| crystal | space group | system | method | remark | volume [Å³/atom] | experiment |
|---|---|---|---|---|---|---|
| α′-Ag3In | Pm-3m | -1% uniaxial strain along [111] | DFT-r2SCAN | doubtful: the k-mesh, or the interpolation on it, may be too coarse | 18.3 | unstrained Ag3In (Pm-3m): volume = 17.79 Å³/atom (diffraction) |